DFT-PBE gives SnGeSSe3 in P3m1 (remark: doubtful: it includes the strain energy of another functional's geometry) a formation energy per atom of -0.21 eV atom⁻¹.
DFT-PBE gives ε-Ag3Sn (under biaxial strain of +2.4% in the (010) plane) a cell volume per atom of 19.9 A^3/atom. As measured, unstrained Ag3Sn (Pmmn) has a volume of 18.49 Å³/atom (diffraction).
PET-OMat-S+D3(BJ) (machine-learned potential) predicts that Rb2AgInCl6 double perovskite has a cell volume per atom of 28.1 A^3/atom.
GFN1-xTB (tight binding) gives ZrTi5N6 in C2/m (uniaxially strained by +0.5% along [100]) a cell volume per atom of 9.3 A^3/atom.
DFT-PBE gives GaAlP2 in R3m (lattice fixed to that of InAlP2) an average nearest-neighbor distance ⟨dNN⟩ of 2.477 Å and a ⟨dNN⟩ (Ga site, 4-fold coordination) of 2.486 Å.
HSE06@PBE gives HfZrO4 in P21 a computed band-gap energy of 5.64 eV.
rSCAN predicts that rock-salt HgTe in Fm-3m (started as rocksalt) has an electronic density of states near the Fermi level (within about 0.4 eV) of 0.525 states/eV per atom.
DFT-PBEsol predicts that HfNbSi2 in Pmmm has a formation energy per atom of -0.47 eV atom⁻¹.